First-principles data

When Sc<sub>5</sub>In (space group Amm2) is calculated with DFT-r2SCAN, the volume per atom is 24 Å^3/atom.
We ran DFT-r2SCAN on Mg2Ir2P (space group P4/mbm) and found that its volume per atom is 16 Å^3/atom.
We ran DFT-r2SCAN on Ba2MgGa (space group Cmcm) and found that its volume per atom is 35 Å^3/atom.
When RhZn<sub>5</sub> (space group Immm) is calculated with DFT-r2SCAN, the volume per atom is 14 Å^3/atom.
We ran DFT-r2SCAN on Ca<sub>2</sub>CuGe<sub>3</sub> (space group Pmm2) and found that its volume per atom is 22 Å^3/atom.
We ran r2SCAN+U on Fe<sub>2</sub>O(CO<sub>3</sub>)<sub>2</sub> (space group P321) and found that its volume per atom is 18 Å^3/atom.
We ran r2SCAN+rVV10 on K<sub>3</sub>Ce<sub>3</sub>MnS<sub>8</sub> (space group R-3m) and found that its volume per atom is 27 Å^3/atom.
We ran r2SCAN+rVV10 on C<sub>17</sub>H<sub>12</sub>O<sub>5</sub> (space group P-1) and found that its volume per atom is 9 Å^3/atom.
When Ba<sub>2</sub>Pd<sub>6</sub>GaSb (space group R-3m) is calculated with DFT-r2SCAN, the volume per atom is 23 Å^3/atom.
We ran DFT-r2SCAN on Y<sub>6</sub>Zn<sub>2</sub>Sb (space group Immm) and found that its volume per atom is 28 Å^3/atom.
We ran r2SCAN+U on CuPdRh<sub>2</sub>O<sub>6</sub> (space group Cmmm) and found that its volume per atom is 11 Å^3/atom.
When SrLa<sub>5</sub>Zn<sub>4</sub> (space group P4/mmm) is calculated with DFT-r2SCAN, the volume per atom is 30 Å^3/atom.
When YbCd(OH)<sub>2</sub>Cl<sub>2</sub> (space group P3m1) is calculated with r2SCAN+rVV10, the volume per atom is 15 Å^3/atom.
When La4InGa2 (space group R-3m) is calculated with DFT-r2SCAN, the volume per atom is 30 Å^3/atom.
We ran DFT-r2SCAN on ScNiPtSn (space group F-43m) and found that its volume per atom is 16 Å^3/atom.
We ran DFT-r2SCAN on Li3US4 (space group P2/c, No. 13) and found that its volume per atom is 19 Å^3/atom.
When DyPt2In (space group P63/mmc, No. 194) is calculated with DFT-r2SCAN, the volume per atom is 20 Å^3/atom.
We ran DFT-r2SCAN on Ta4VMn5 (space group P4/mmm) and found that its volume per atom is 14 Å^3/atom.
When C<sub>21</sub>H<sub>15</sub>NO<sub>3</sub> (space group P-1) is calculated with r2SCAN+rVV10, the volume per atom is 9 Å^3/atom.
When GdCo<sub>2</sub>In (space group Pmma) is calculated with DFT-r2SCAN, the volume per atom is 18 Å^3/atom.
When Cs<sub>6</sub>TiS<sub>4</sub> (space group P6<sub>3</sub>mc) is calculated with r2SCAN+rVV10, the volume per atom is 38 Å^3/atom.
When La<sub>4</sub>GaSbN (space group Cmcm) is calculated with r2SCAN+rVV10, the volume per atom is 29 Å^3/atom.
We ran DFT-r2SCAN on Ti<sub>3</sub>MoRh<sub>2</sub> (space group P4/mmm) and found that its volume per atom is 15 Å^3/atom.
We ran DFT-r2SCAN on L12 ZrRh<sub>3</sub> (space group Pm-3m) and found that its volume per atom is 15 Å^3/atom. Experimentally, it has a volume of 15.14 Å³/atom (diffraction).
When ZrRu6Al5 (space group Immm) is calculated with DFT-r2SCAN, the volume per atom is 14 Å^3/atom.
We ran DFT-r2SCAN on Sc<sub>3</sub>Ag<sub>2</sub>Al (space group Cmmm) and found that its volume per atom is 20 Å^3/atom.
We ran r2SCAN+rVV10 on C<sub>8</sub>H<sub>11</sub>Cl<sub>2</sub>NPtSe (space group P-1) and found that its volume per atom is 11 Å^3/atom. In the lab, it shows a volume of 11.64 Å³/atom (293 K, diffraction).
When Co<sub>5</sub>ZnGe<sub>3</sub> (space group P6<sub>3</sub>/mcm) is calculated with DFT-r2SCAN, the volume per atom is 12 Å^3/atom.
When AuTi<sub>2</sub>S<sub>4</sub> (space group Fd-3m) is calculated with DFT-r2SCAN, the volume per atom is 19 Å^3/atom.
We ran DFT-r2SCAN on Sc<sub>10</sub>Sn<sub>3</sub>Te<sub>3</sub> (space group P-62m) and found that its volume per atom is 23 Å^3/atom.
We ran r2SCAN+rVV10 on C12H14O4S3 (space group P-1) and found that its volume per atom is 10 Å^3/atom.
When NaRhP<sub>2</sub>O<sub>7</sub> (space group P2<sub>1</sub>) is calculated with DFT-r2SCAN, the volume per atom is 12 Å^3/atom.